First-principles data

At the revM11 level, Mg$_{5}$O$_{6}$Zn (space group P$\bar{3}$m1) shows a calculated smallest direct gap of 11.49 eV.
At the DFT-HSE06 level, 1T-palladium diselenide (at 20 GPa) shows an atomic volume of 16.5 Å3/atom. Measurements on PdSe2 (Pbca) at ambient pressure find a volume of 21.20 Å³/atom (diffraction).
According to DFT-PBEsol, AlBaHfIr (space group F$\bar{4}$3m) has an atomic volume of 20.1 Å3/atom.
According to HSE06+D3(BJ), ZrSn2S3Se3 (space group P3m1) (+1% biaxial strain in the (0001) plane, other dimensions held) has a calculated smallest direct gap of 1.597 eV, an energy relative to the unstrained structure of 2.368 meV per atom and a mean biaxial stress (tension positive) of 1.603 GPa.
At the DFT-HSE06 level, CdMg$_{4}$S$_{6}$Zn (space group C2/m) shows an atomic volume of 17.8 Å3/atom.
At the PET-OMAD-S (machine-learned potential) level, ordered HgS0.25Se0.25Te0.5 (space group P3m1, trigonal) shows an E$_{f}$ of -0.14 eV atom⁻¹.
According to r2SCAN+D3(BJ)-ATM, potassium metatantalate (space group Pm$\bar{3}$m) (remark: doubtful) has a lowest zone-center optical phonon frequency (negative if imaginary) of 38.74 cm-1.
According to DFT-HSE06, BrF$_{2}$K$_{3}$ (space group Immm) has a calculated bandgap of 5.84 eV.
According to DFT-PBEsol, HfO$_{4}$Sn$_{2}$ (space group P4$_{2}$/mbc) has an E$_{f}$ of -2.22 eV atom⁻¹.
At the PET-MAD-S 1.6 (machine-learned potential) level, BaInPd (space group P$\bar{6}$m2) shows a lowest zone-center optical phonon frequency (negative if imaginary) of 65.12 cm-1.
At the DFT-r2SCAN level, Ti2Al3 (space group P4/m) shows a DOS within ~0.2 eV of E$_{F}$ of 0.571 states/eV per atom.
At the r2SCAN+SOC level, Ge$_{2}$LaSn$_{2}$ (space group P$\bar{3}$m1) shows an E$_{f}$ of -0.30 eV atom⁻¹.
According to GAM, AsGa$_{6}$N$_{5}$ (space group P31m) has a lowest zone-center optical phonon frequency (negative if imaginary) of 116.3 cm-1.
At the DFT-PBEsol level, FIOSn$_{2}$ (space group Cmme) shows a Hill shear modulus of 18.91 GPa, a VRH Young's modulus of 49.12 GPa, a highest phonon frequency at q = 0 for the cell used in the calculation of 398.6 cm-1, a Poisson's ratio (Hill) of 0.299, a longitudinal sound speed in the polycrystalline material of 3.264 km/s and a speed of sound (shear waves, polycrystal) of 1.748 km/s.
According to PET-OMat-S+D3(BJ) (machine-learned potential), MgS$_{2}$Te$_{4}$Zn$_{5}$ (space group Cm) has a Hill shear modulus of 23.34 GPa, a VRH Young's modulus of 61.03 GPa, a highest phonon frequency at q = 0 for the cell used in the calculation of 333.1 cm-1, a mixing enthalpy with respect to Imm2 Zn$_{3}$STe$_{2}$ and Imm2 Mg$_{3}$STe$_{2}$ of -9.070 meV per atom, a Poisson's ratio (Hill) of 0.307 and a longitudinal sound speed in the polycrystalline material of 4.094 km/s.
According to DFT-HSE06, Cs2Li2ZrSe4 (space group C222) has a calculated bandgap of 3.39 eV.
According to DFT-HSE06, IrNaS$_{2}$ (space group R3m) has a calculated bandgap of 2.03 eV.
According to DFT-HSE06, half-Heusler IrSbZr has an electron band mass of 0.40 m₀.
At the optB86b-vdW level, Al$_{3}$Co$_{4}$Ge (space group P4/mmm) (-2% biaxial strain in the (001) plane) shows a DOS within ~0.2 eV of E$_{F}$ of 0.522 states/eV per atom, a spin polarization near the Fermi level of 7.71 % and a largest on-site spin moment of 0.492 μ_B.
According to MACE-MPA-0 (machine-learned potential), TiNbW2N4 (space group Pmm2) has an E$_{f}$ of -0.77 eV atom⁻¹.
At the DFT-HSE06 level, IrMo$_{2}$Ni (space group Cmmm) shows a calculated bandgap of 0.00 eV.
At the DFT (LDA) level, MnO (space group P63mc) (on the lattice of CdO) shows a net spin moment of 2.50 μB/atom.
At the DFT-r2SCAN level, As$_{4}$BeCdSi$_{2}$ (space group I$\bar{4}$) (-0.75% uniaxial strain along [001]) shows an energy relative to the unstrained structure of 0.308 meV per atom and a uniaxial normal stress (compression negative) of -0.613 GPa.
At the rev-vdW-DF2 level, ordered GeS0.25Se0.25Te0.5 (space group R3m, rhombohedral) shows an atomic volume of 28.9 Å3/atom.